Computed values

- CBTS (P3<sub>1</sub>21), Br substituting for S (BrS) (site 1 of 2), 1 in 12: DD-r2SCANH (remark: doubtful: a hybrid seldom loses a moment, so this one has probably kept a false state from its start) calculated largest gap near E<sub>F</sub> 0.743 eV, calculated gap between the highest occupied and lowest unoccupied levels 0.000 eV, total magnetic moment per cell 0.000 Bohr magnetons, largest on-site spin moment 0.000 Bohr magnetons; vs measured: undoped BaCu2SnS4 (P3221): band gap = 1.88 eV (UV-vis diffuse reflectance)
- Cr2 Nb2 Ti2 V1 (C2/m): LDA (remark: doubtful: it includes the strain energy of another functional's geometry) excess enthalpy over a mechanical mixture of C2/m Ti<sub>3</sub>Nb<sub>2</sub>Cr<sub>2</sub> and C2/m V<sub>3</sub>Nb<sub>2</sub>Cr<sub>2</sub> 23.35 meV per atom